DFT results

Within PBEsol, rock-salt ScN in Fm-3m is found to have a cell volume per atom of 11.1 A^3/atom. Experimentally, it has a volume of 10.94 Å³/atom (diffraction).

Within r²SCAN, Ni (nickel) is found to have a cell volume per atom of 10.6 A^3/atom. As measured, it has a volume of 10.94 Å³/atom (293 K, diffraction).

trigonal InGaPAs in P3m1, trigonal ((0001)-plane biaxial strain: +3%) was studied in GFN1-xTB (tight binding), where its cell volume per atom equals 25.6 A^3/atom.

Within PBEsol, monoclinic Ni3Zn3Ge2 in Pm, monoclinic ((001)-plane biaxial strain: +1%) is found to have a cell volume per atom of 12.6 A^3/atom.

Mn3TeO6 in R-3 was studied in PBE+U, where its cell volume per atom equals 12.6 A^3/atom. In experiments on Mn3TeO6 (R-3), the volume is 12.11 Å³/atom (293 K, diffraction).

Within SevenNet-0 (machine-learned potential), tetragonal Sr2MnCoO6 in P4/mmm, tetragonal is found to have a cell volume per atom of 11.7 A^3/atom.

α-Fe2O3 in R-3c (+1.5% biaxial strain in the (0001) plane) was studied in r²SCAN, where its cell volume per atom equals 10.2 A^3/atom. Experiment gives unstrained Fe2O3 (R-3c) a volume of 10.06 Å³/atom (diffraction).

trigonal ordered Cd0.25Hg0.75S in P3m1, trigonal was studied in PET-OMat-S (machine-learned potential), where its cell volume per atom equals 26.8 A^3/atom.

Within PET-MAD-S 1.6 (machine-learned potential), monoclinic GeSiN2O in Cm, monoclinic ((100)-plane biaxial strain: -1.5%) is found to have a cell volume per atom of 12.5 A^3/atom.

Within LCBOP (force field), cubic diamond (carbon) (uniaxial strain ε = -3% along [001]) is found to have a cell volume per atom of 5.5 A^3/atom. As measured, unstrained C (Fd-3m) has a volume of 5.67 Å³/atom (323 K, diffraction).

trigonal In6GaAlN8 in P3m1, trigonal (uniaxial strain ε = -4.5% along [0001]) was studied in GFN1-xTB (tight binding), where its cell volume per atom equals 15.7 A^3/atom.

Within PBEsol, monoclinic ordered Hf0.5Zr0.5N in C2/m, monoclinic is found to have a cell volume per atom of 11.6 A^3/atom.

trigonal MgZn5O6 in P31m, trigonal was studied in MACE-MPA-0 (machine-learned potential), where its cell volume per atom equals 12.4 A^3/atom.

Within PBEsol, cubic Mn (elemental manganese) in Im-3m, cubic is found to have a cell volume per atom of 10.5 A^3/atom. Experimentally, Mn (I-43m) has a volume of 12.20 Å³/atom (diffraction).

Within LDA, wurtzite magnesium telluride ((0001)-plane biaxial strain: +2%) is found to have a cell volume per atom of 33.0 A^3/atom. As measured, unstrained MgTe (P63mc) has a volume of 33.00 Å³/atom (diffraction).

tetragonal LiLaRu2O6 in P4/mmm, tetragonal was studied in PBE, where its cell volume per atom equals 12.1 A^3/atom.

orthorhombic PtNiRuSi6 in Imm2, orthorhombic was studied in PBEsol, where its cell volume per atom equals 14.5 A^3/atom.

Within r²SCAN, orthorhombic InGaSeTe in Ima2, orthorhombic ((001)-plane biaxial strain: -3.6%) is found to have a cell volume per atom of 28.4 A^3/atom.

Within PBEsol, tetragonal NbCo2Al in P4/mmm, tetragonal is found to have a cell volume per atom of 12.8 A^3/atom.

Within PBE+D3, tetragonal AuI (aurous iodide) in P42/ncm, tetragonal is found to have a cell volume per atom of 32.0 A^3/atom. When it is measured, the volume is 32.48 Å³/atom (diffraction).

rhombohedral In4NAs3 in R3m, rhombohedral was studied in PBEsol, where its cell volume per atom equals 25.3 A^3/atom.

Within vdW-DF-cx, hexagonal Sc2AlSb3 in P-6m2, hexagonal is found to have a cell volume per atom of 25.1 A^3/atom.

Within GFN1-xTB (tight binding), trigonal Bi5SbTe6 in P3m1, trigonal is found to have a cell volume per atom of 30.3 A^3/atom.

YAlO3 in R-3c was studied in r²SCAN, where its cell volume per atom equals 10.1 A^3/atom. In experiments on YAlO3 (P63/mmc), the volume is 12.34 Å³/atom (diffraction).

Within RPBE, cubic Cs2LiLaI6 in Fm-3m, cubic is found to have a cell volume per atom of 50.2 A^3/atom.

Within PET-OMat-S+D3(BJ) (machine-learned potential), hexagonal CaReH9 in P63/mmc, hexagonal is found to have a cell volume per atom of 8.0 A^3/atom.

BN in Fmm2 (+1.2% biaxial strain in the (010) plane) was studied in LDA, where its cell volume per atom equals 8.7 A^3/atom. Measurements on unstrained BN (F-43m) find a volume of 5.91 Å³/atom (diffraction).

Within PBE, trigonal SbGaP2 in P3m1, trigonal is found to have a cell volume per atom of 27.1 A^3/atom.

Within PBEsol, monoclinic Zr2TiPdSi4 in Pm, monoclinic is found to have a cell volume per atom of 15.8 A^3/atom.

Within MACE-MPA-0 (machine-learned potential), rhombohedral lanthanum iron oxide in R-3c, rhombohedral is found to have a cell volume per atom of 12.5 A^3/atom. Experiment gives LaFeO3 (Pnma) a volume of 12.10 Å³/atom (50 K, diffraction).

Within PET-OMAD-S (machine-learned potential), rhombohedral ordered GeS0.5Se0.5 in R-3m, rhombohedral (at 4 gigapascals) is found to have a cell volume per atom of 19.2 A^3/atom.

trigonal Al2NP in P3m1, trigonal ((11-20)-plane biaxial strain: +1%) was studied in PET-OMAD-S (machine-learned potential), where its cell volume per atom equals 15.1 A^3/atom.